Calculated properties

Sn2GeTe3 (P-3m1) was studied in DFT-r2SCAN, where its atomic volume equals 30.4 Å3/atom.
Within PET-OMat-S (machine-learned potential), zinc-blende silicon carbide (biaxial ε_∥ = -1%, (111) plane) is found to have an atomic volume of 10.3 Å3/atom. As measured, unstrained SiC (F-43m) has a volume of 10.35 Å³/atom (diffraction).
Within rev-vdW-DF2, CoAgAl (I4mm) (-1.6% uniaxial strain along [001]) is found to have an atomic volume of 13.8 Å3/atom.
Within DFT (LDA), GaAl2P3 (P3m1) (-0.8% biaxial strain in the (0001) plane) is found to have an atomic volume of 19.7 Å3/atom.
cobalt nickel silicide (CoNi4Si10) (Immm, orthorhombic) (biaxial ε_∥ = +1.2%, (001) plane) was studied in GFN1-xTB (tight binding), where its atomic volume equals 14.8 Å3/atom.
Hf3N8Si3 (R3, rhombohedral) was studied in DFT-PBEsol, where its atomic volume equals 11.5 Å3/atom.
PdNi3Sn2Si2 (Pm) was studied in DFT-PBEsol, where its atomic volume equals 15.0 Å3/atom.
niobium iron phosphide (NbFeP) (Pnma, orthorhombic) was studied in DFT-PBE, where its atomic volume equals 12.9 Å3/atom.
Within DFT-PBEsol, cesium rubidium chloride (CsRbCl2) (P-3m1, trigonal) (biaxial ε_∥ = +3%, (0001) plane) is found to have an atomic volume of 39.4 Å3/atom.
Within GFN1-xTB (tight binding), AsGa3P2 (P3m1, trigonal) (at p = 4 GPa) is found to have an atomic volume of 21.7 Å3/atom.
Within DFT-PBEsol, halite (sodium chloride) (+3% [111] uniaxial strain) is found to have an atomic volume of 22.2 Å3/atom. In the lab, unstrained NaCl (Fm-3m) shows a volume of 22.43 Å³/atom (298 K, diffraction).
rock-salt SrO (Fm-3m) was studied in MACE-MPA-0 (machine-learned potential), where its atomic volume equals 17.6 Å3/atom. In experiments on SrO (Fm-3m), the volume is 14.99 Å³/atom (diffraction).
TiVO4 (P21/c) was studied in MACE-MPA-0 (machine-learned potential), where its atomic volume equals 10.6 Å3/atom.
Within DFT-PBEsol, platinum cobalt germanide (PtCo3Ge4) (Pm, monoclinic) is found to have an atomic volume of 13.6 Å3/atom.
Within DFT-PBE, the Ta-Nb-Ru compound Ta3Nb2Ru5 (P2/m, monoclinic) is found to have an atomic volume of 16.0 Å3/atom.
Co4GeSi3 (R3, rhombohedral) (at p = 7.5 GPa) was studied in DFT-PBE, where its atomic volume equals 10.9 Å3/atom.
double perovskite Ba2LiO6Re (Fm-3m, cubic) was studied in MACE-MPA-0 (machine-learned potential), where its atomic volume equals 14.0 Å3/atom.
indium scandium aluminum nitride (In2ScAlN4) (Cm, monoclinic) (+2% [100] uniaxial strain) was studied in WC, where its atomic volume equals 14.1 Å3/atom.
potassium trisulfide (K2S3) (Cmc21, orthorhombic) was studied in DFT-PBE, where its atomic volume equals 27.7 Å3/atom. In the lab, K2S3 (Cmc21) shows a volume of 27.08 Å³/atom (diffraction).
Within DFT-PBEsol, TaTiN (P31m) is found to have an atomic volume of 12.5 Å3/atom.
lead strontium zirconium oxide (PbSrZr2O6) (P4mm, tetragonal) was studied in SevenNet-0 (machine-learned potential), where its atomic volume equals 15.0 Å3/atom.
Ge3S4Sn (Pm, monoclinic) was studied in DFT (LDA), where its atomic volume equals 20.1 Å3/atom.
Sr2FeVO6 (P4/mmm) (at 4 GPa) was studied in MACE-MPA-0 (machine-learned potential), where its atomic volume equals 11.8 Å3/atom.
Within PET-OMat-S (machine-learned potential), hexagonal gallium nitride is found to have an atomic volume of 11.8 Å3/atom. Measurements on it find a volume of 11.52 Å³/atom (diffraction).
Within MACE-MPA-0 (machine-learned potential), the Fe-Ni-Zn compound Fe3Ni5Zn2 (P4/mmm, tetragonal) is found to have an atomic volume of 11.8 Å3/atom.
Within PET-OMat-S (machine-learned potential), AsBrMg2 (R3m, rhombohedral) is found to have an atomic volume of 29.9 Å3/atom.
NbHg6 (Fm-3m) was studied in PET-OMat-S (machine-learned potential), where its atomic volume equals 24.3 Å3/atom.
Sn4Ge4SeTe7 (Cm) (-1.5% biaxial strain in the (100) plane) was studied in DFT-r2SCAN, where its atomic volume equals 30.0 Å3/atom.
Br3Cs2I3Se (R3m, rhombohedral) was studied in DFT-PBE, where its atomic volume equals 42.8 Å3/atom.
Within DFT-r2SCAN, ζ-FeZn13 (biaxial ε_∥ = +0.5%, (001) plane) is found to have an atomic volume of 14.0 Å3/atom. As measured, unstrained FeZn13 (C2/m) has a volume of 14.66 Å³/atom (293 K, diffraction).
scandium indium nitride (Sc6InN7) (R-3m, rhombohedral) was studied in PET-OMat-S (machine-learned potential), where its atomic volume equals 11.7 Å3/atom.
Within DFT-r2SCAN, low cristobalite (silica) is found to have an atomic volume of 14.3 Å3/atom. Experiment gives it a volume of 14.11 Å³/atom (10 K, diffraction).